{"compound": "CaY2Au3", "space_group": "P4/mmm", "method": "DFT-r2SCAN", "a [Å]": 3.593, "lattice constant c [Å]": 10.83, "density [g/cc]": 9.605, "average nearest-neighbor distance [Å]": 3.070}
{"compound": "SrLi2GeS2Se2", "space_group": "C2", "method": "DFT-r2SCAN", "a [Å]": 10.38, "b [Å]": 6.729, "lattice constant c [Å]": 6.731, "density [g/cc]": 3.625, "average nearest-neighbor distance [Å]": 2.426, "interaxial angle β in the conventional cell [degrees]": 129.5}
{"compound": "KCuTe", "space_group": "P63/mmc", "observed": "a = 4.46 Å", "method": "DFT-r2SCAN", "a [Å]": 4.442, "lattice constant c [Å]": 10.06, "density [g/cc]": 4.449, "average nearest-neighbor distance [Å]": 2.907}
{"compound": "Au2CuSn", "space_group": "R3m", "method": "DFT-r2SCAN", "a [Å]": 4.311, "lattice constant c [Å]": 14.11, "density [g/cc]": 12.64, "average nearest-neighbor distance [Å]": 2.631, "shortest Cu nearest-neighbour distance [Å]": 2.612, "longest Cu–neighbour distance in the first coordination sphere [Å]": 2.669}
{"compound": "K2TlInCl8", "space_group": "I-4", "system": "pressure: 1 GPa", "method": "DFT-r2SCAN", "a [Å]": 6.822, "lattice constant c [Å]": 14.83, "density [g/cc]": 3.276, "average nearest-neighbor distance [Å]": 2.538, "shortest In nearest-neighbour distance [Å]": 2.385, "longest In–neighbour distance in the first coordination sphere [Å]": 2.385}
{"compound": "Ti3Zn2Ga", "space_group": "P4/mmm", "method": "DFT-r2SCAN", "a [Å]": 2.814, "lattice constant c [Å]": 11.56, "density [g/cc]": 6.242, "average nearest-neighbor distance [Å]": 2.766}
{"compound": "Tl2BaSn2Te4", "space_group": "C2/m", "system": "-1.5% uniaxial strain along [010]", "method": "DFT-r2SCAN", "a [Å]": 18.62, "b [Å]": 4.418, "lattice constant c [Å]": 9.076, "density [g/cc]": 6.475, "average nearest-neighbor distance [Å]": 3.092, "shortest Ba nearest-neighbour distance [Å]": 3.438}
{"compound": "MgNiSi", "space_group": "P4/nmm", "method": "DFT-PBEsol", "a [Å]": 3.852, "lattice constant c [Å]": 5.985, "density [g/cc]": 4.155, "average nearest-neighbor distance [Å]": 2.454}
{"compound": "Al2Se2Te", "space_group": "I41md", "system": "pressure: 2 GPa", "method": "DFT-r2SCAN", "a [Å]": 7.180, "lattice constant c [Å]": 10.49, "density [g/cc]": 4.169, "average nearest-neighbor distance [Å]": 2.424, "shortest Te nearest-neighbour distance [Å]": 2.561, "longest Te–neighbour distance in the first coordination sphere [Å]": 2.561}
{"compound": "In3GaSe2S2", "space_group": "R3m", "system": "+2% biaxial strain in the (0001) plane", "method": "r2SCAN+D3(BJ)", "a [Å]": 3.953, "lattice constant c [Å]": 48.49, "density [g/cc]": 4.830, "average nearest-neighbor distance [Å]": 2.557, "shortest S nearest-neighbour distance [Å]": 2.541, "longest S–neighbour distance in the first coordination sphere [Å]": 2.544}
{"compound": "YAgSe2", "space_group": "P-3m1", "observed": "YAgSe2 (orthorhombic, AgErSe2 type, P212121): density = 5.79 g/cm³ (X-ray density)", "method": "DFT-r2SCAN", "a [Å]": 4.076, "lattice constant c [Å]": 6.703, "density [g/cc]": 6.108, "average nearest-neighbor distance [Å]": 2.881}
{"compound": "Ta6NiPt3", "space_group": "Amm2", "method": "DFT-PBEsol", "a [Å]": 4.651, "b [Å]": 4.651, "lattice constant c [Å]": 15.01, "density [g/cc]": 17.69, "average nearest-neighbor distance [Å]": 2.708, "shortest Pt nearest-neighbour distance [Å]": 2.658}
{"compound": "Sr2CuO2F2", "space_group": "I4/mmm", "method": "DFT-r2SCAN", "a [Å]": 3.954, "lattice constant c [Å]": 12.82, "density [g/cc]": 5.114, "average nearest-neighbor distance [Å]": 2.260}
{"compound": "tetragonal TaNi3", "observed": "a = 3.627, c = 7.455 Å (diffraction)", "method": "DFT-r2SCAN", "a [Å]": 3.598, "lattice constant c [Å]": 7.419, "density [g/cc]": 12.35, "average nearest-neighbor distance [Å]": 2.544}
{"compound": "Bi4Se3O4", "space_group": "Amm2", "method": "DFT-r2SCAN", "a [Å]": 8.379, "b [Å]": 3.922, "lattice constant c [Å]": 13.28, "density [g/cc]": 8.648, "average nearest-neighbor distance [Å]": 2.410}
{"compound": "HgMgSe2", "space_group": "Pmc21", "system": "(001) in-plane biaxial strain of +3.6%", "method": "DFT-HSE06", "a [Å]": 4.464, "b [Å]": 7.655, "lattice constant c [Å]": 6.799, "density [g/cc]": 5.472, "average nearest-neighbor distance [Å]": 2.627, "shortest Hg nearest-neighbour distance [Å]": 2.688}
{"compound": "Ga2AlN2P", "space_group": "P3m1", "method": "DFT-r2SCAN", "a [Å]": 3.361, "lattice constant c [Å]": 8.456, "density [g/cc]": 4.524, "average nearest-neighbor distance [Å]": 2.015}
{"compound": "beryllium oxide", "space_group": "P42/mnm", "observed": "a = 4.75, c = 2.74 Å (β), density = 2.69 g/cm³ (rutile, high-temperature form, above about 2050 C)", "method": "DFT-r2SCAN", "a [Å]": 4.612, "lattice constant c [Å]": 2.686, "density [g/cc]": 2.908, "average nearest-neighbor distance [Å]": 1.614, "shortest Be nearest-neighbour distance [Å]": 1.614, "longest Be–neighbour distance in the first coordination sphere [Å]": 1.674}
{"compound": "GaAsS3Se", "space_group": "P1", "method": "DFT-r2SCAN", "a [Å]": 5.683, "b [Å]": 5.795, "lattice constant c [Å]": 6.079, "density [g/cc]": 3.508, "average nearest-neighbor distance [Å]": 2.228}
{"compound": "Zr2PdSi2", "space_group": "Immm", "method": "DFT-r2SCAN", "a [Å]": 3.809, "b [Å]": 5.405, "lattice constant c [Å]": 8.249, "density [g/cc]": 6.747, "average nearest-neighbor distance [Å]": 2.557}
{"compound": "wurtzite cadmium sulfide", "observed": "a = 4.13, c = 6.74 Å (wurtzite, 300 K), density = 4.82 g/cm³ (300 K)", "method": "DFT-r2SCAN", "a [Å]": 4.164, "lattice constant c [Å]": 6.765, "density [g/cc]": 4.723, "average nearest-neighbor distance [Å]": 2.544, "shortest Cd nearest-neighbour distance [Å]": 2.544, "longest Cd–neighbour distance in the first coordination sphere [Å]": 2.550}
{"compound": "RhPt2Sn", "space_group": "P4/mmm", "method": "DFT-r2SCAN", "a [Å]": 3.950, "lattice constant c [Å]": 4.061, "density [g/cc]": 16.03, "average nearest-neighbor distance [Å]": 2.793, "shortest Pt nearest-neighbour distance [Å]": 2.793, "longest Pt–neighbour distance in the first coordination sphere [Å]": 2.833}
{"compound": "AgIn2NiBi2", "space_group": "F222", "method": "DFT-r2SCAN", "a [Å]": 5.664, "b [Å]": 9.775, "lattice constant c [Å]": 9.818, "density [g/cc]": 9.949, "average nearest-neighbor distance [Å]": 2.912, "avg. distance from Bi to its 15 NNs [Å]": 3.386}
{"compound": "zincblende beryllium selenide", "space_group": "F-43m", "observed": "a = 5.14 Å (cF8), density = 4.315 g/cm³ (sphalerite)", "method": "DFT-r2SCAN", "a [Å]": 5.162, "density [g/cc]": 4.249, "average nearest-neighbor distance [Å]": 2.235, "shortest Be nearest-neighbour distance [Å]": 2.235, "longest Be–neighbour distance in the first coordination sphere [Å]": 2.235}